| crystal | symmetry | theory | remark | result | experiment |
|---|---|---|---|---|---|
| Ni-Rh-Ir compound NiRhIr2 | I-4m2 | r2SCAN meta-GGA | - | Ni local moment 0.71 μB; Rh local moment 0.19 μB | - |
| Rb3Y2ScTe6 | C2/m | r²SCAN+rVV10 | - | electron effective mass m_e* at 2° from the (001) normal 0.92 m₀; electron mass transverse to that direction 0.52 m₀ | - |
| Hf-Ta-Fe compound HfTa2Fe3 | P4/mmm | r2SCAN meta-GGA | - | ΔH_f -0.08 eV per atom | - |
| palladium zinc arsenide Pd6ZnAs2 | C2/m | r2SCAN meta-GGA | - | optical reflectivity R at 450 nm 50 %; optical reflectivity R at 550 nm 58 %; optical reflectivity R at 633 nm 62 %; optical reflectivity R at 650 nm 63 % | - |
| lithium scandium iodide Li3ScI6 | C2 | r²SCAN shifted to the HSE06 gap + spin-orbit coupling | - | refractive index n for 589 nm light polarised almost normal to the a–b plane 2.17; n(589 nm) at 5° from the a axis 2.19; refractive index for 589 nm light polarised parallel to the b-axis 2.20 | - |
| thorium platinum silicide ThPtSi | I4_1md | r2SCAN meta-GGA | - | Th 6d electron count per atom (filled states) 2.7; occupied Th 6d band centre relative to E_F -2.72 eV; Th 5f electron count per atom (filled states) 0.5; occupied Th 5f band centre relative to E_F -1.98 eV; Pt 5d electron count per atom (filled states) 8.8; occupied Pt 5d band centre relative to E_F -4.08 eV | - |
| Rb2VI2Cl4 | I4/mmm | HSE06 hybrid DFT | - | calculated lowest direct bandgap 1.45 eV | - |
| rubidium barium magnesium chloride Rb2BaMgCl6 | P2_1/c | HSE06 hybrid DFT | - | calculated energy band gap 6.63 eV | - |
| Hf-Co-Al compound Hf4Co2Al5 | P2/m | r2SCAN meta-GGA | - | DOS(E_F) (with SOC) 0.37 per eV per atom; spin-orbit-corrected cohesive energy E_coh 5.07 eV per atom | - |
| C5H12ClN | P2_1/c | r²SCAN+rVV10 | - | electron effective mass along b 2.3 m₀; electron effective mass along [001] 3.3 m₀; electron effective mass perpendicular to the bc plane 26 m₀ | - |
| Y-Pd-Cu compound YPd6Cu5 | Cmmm | r2SCAN meta-GGA | - | absorption cross section per unit volume of a small sphere in water from 400 to 700 nm 15 μm²/μm³; absorption cross section per unit volume of a small sphere in water from 700 to 1350 nm 6.0 μm²/μm³ | - |
| GeS | P3m1 | r²SCAN+rVV10 | - | E above hull 86 meV per atom; cohesive energy 3.78 eV per atom; crystallographic density D_x 3.66 g cm⁻³ | GeS (Pnma): cohesive energy = 715 kJ/mol (heats of formation); GeS (amorphous): density = 3.31 g/cm³ (red-brown form, specific gravity) |
| Ag3F4 | I-42d | r2SCAN meta-GGA | - | calculated lowest direct bandgap 0.60 eV | - |
| lutetium sulfide Lu2S3 | Pnma | HSE06 hybrid DFT | - | calculated energy band gap 1.48 eV | Lu2S3 (R-3c): band gap = 3.2 eV |
| AgPdCl6 | C2/c | r²SCAN+rVV10 shifted to the HSE06 gap | - | calculated energy difference ΔE (absorption onset minus band gap) 0.03 eV; absorption threshold for vertical transitions at α = 10 μm⁻¹ 1.35 eV; absorption coefficient at 589 nm from direct transitions 11 per μm; photovoltaic efficiency limit of a 0.5 μm film from direct optical transitions 29.9 % | - |
| V-Rh-Pt compound V12Rh3Pt | Pmmm | r2SCAN meta-GGA | - | orbital-resolved DOS at E_F for V 3d (eV⁻¹ per V atom) 0.78; orbital-resolved DOS at E_F for Rh 4d (eV⁻¹ per Rh atom) 0.31; orbital-resolved DOS at E_F for Pt 5d (eV⁻¹ per Pt atom) 0.30 | - |
| Ba9As4S15 | R3m | r²SCAN+rVV10 | - | modulus of rigidity 16.8 GPa; E-modulus 43.6 GPa; Poisson's ratio 0.30; crystallographic density D_x 4.05 g cm⁻³; bulk modulus 35.8 GPa; universal anisotropy index (5G_V/G_R + K_V/K_R − 6) 0.38 | - |
| titanium tantalum gallium carbide Ti3TaGa2C2 | P3m1 | r2SCAN meta-GGA | - | interband contribution to ε_2 at 0.5 eV 32; interband contribution to ε_2 at 0.75 eV 33; interband contribution to ε_2 at 1 eV 30; interband contribution to ε_2 at 1.25 eV 22; interband contribution to ε_2 at 1.5 eV 22; interband contribution to ε_2 at 2 eV 19 | - |
| rubidium barium uranium telluride Rb3Ba2UTe6 | C2/m | r²SCAN+rVV10 | - | atomic volume 42.4 Å^3/atom | - |
| half-Heusler ErAuSn | - | HSE06 hybrid DFT | 4f levels left out | calculated energy band gap 0.19 eV | - |
| Y-Zr compound YZr3 | Pmmn | r2SCAN meta-GGA | - | average Bader volume of Y 18.4 Å3; average Bader volume of Zr 27.7 Å3 | - |
| C4H6N2O6 | P-1 | r²SCAN+rVV10 | - | density of states effective mass for electrons 9.3 m₀; effective density of states in the conduction band at 300 K 7.1e+20 cm⁻³; CB1–CB2 separation 0.17 eV; hole effective mass 2.3 m₀; valence-band density-of-states effective mass 3.4 m₀; effective density of states for holes at T = 300 K 1.6e+20 cm⁻³ | - |
| Zr-Co-Cu compound Zr3CoCu2 | Cmmm | r2SCAN meta-GGA | - | Co-site V_zz -0.87 ×10²¹ V/m²; EFG asymmetry parameter η at the Co site 0.84; unsigned quadrupole coupling constant (QCC) of Co 8.85 MHz; highest pure quadrupole resonance frequency of cobalt 1.75 MHz; Cu-site V_zz 0.15 ×10²¹ V/m²; EFG asymmetry parameter η at the Cu site 0.62 | - |
| calcium rhodium zinc arsenide Ca2Rh4ZnAs3 | P-4m2 | r2SCAN meta-GGA | - | spectral width of the hyperbolic regime 0.00 eV; average imaginary part of the interband relative permittivity (800–2500 nm) 33 | - |
| Sc-Hf-Ru-Al compound ScHf2Ru4Al | R-3m | r2SCAN meta-GGA | - | N(E_F) 0.47 per eV per atom | - |
| erbium cobalt silicide Er2CoSi2 | C2/m | r2SCAN meta-GGA | - | N(E_F) 0.40 per eV per atom | - |
| rhodium plutonium nitride RhPu2N2 | I4/mmm | r2SCAN meta-GGA | - | total magnetic moment per atom 0.00 Bohr magnetons per atom | - |
| Ni-In-Ga compound NiInGa4 | P2_1/m | r2SCAN meta-GGA | - | unsigned quadrupole coupling constant (QCC) of In 211 MHz; highest pure quadrupole resonance frequency of indium 32.5 MHz | - |
| lanthanum chromium oxide LaCrO3 | Pm-3m | r²SCAN+U | - | ΔE to next VB (same spin) 0.00 eV | - |
| orthorhombic perovskite BiInO3 | Pna2_1 | r2SCAN meta-GGA | - | electron band mass 1.20 m₀ | - |
| silver copper bromide AgCuBr2 | Cm | r²SCAN+rVV10 | - | shortest Cu–Br bond length 2.33 angstrom; shortest Ag–Br bond length 2.70 angstrom | - |
| Rb2CuV2O4(PO4)2 | P2_1/c | r2SCAN meta-GGA | - | bulk modulus B_0 41 GPa | - |